GGA-PBE predicts that gallium(III) phosphide has a volume of 21.3 Å³ per atom. Experiment gives GaP (F-43m) a volume of 20.24 Å³/atom (diffraction).
MACE-MPA-0 (machine-learned potential) gives TiO2-II (Pbcn) a volume of 10.6 Å³ per atom. Experimentally, TiO2 (P42/mnm) has a volume of 10.38 Å³/atom (diffraction).
GGA-PBE predicts that ordered Hf0.5Zr0.5GeO4 (I-4m2, No. 119) has a volume of 12.1 Å³ per atom.
rev-vdW-DF2 predicts that ordered Sn0.5Ge0.5Te0.75Se0.25 (Pm, No. 6) has a volume of 29.0 Å³ per atom.
PET-OMat-S (machine-learned potential) gives CoFe5Mn2 (C2/m, No. 12) a volume of 11.3 Å³ per atom.
MACE-MPA-0 (machine-learned potential) predicts that C3Li2N3NaO3 (Cm, No. 8) has a volume of 13.2 Å³ per atom.
DFT-LDA gives ordered Hf0.5Ti0.25Zr0.25S2 (P2/m, No. 10) a volume of 19.9 Å³ per atom.
DFT-LDA predicts that In2N5Sc2Y (Imm2, No. 44) has a volume of 12.1 Å³ per atom.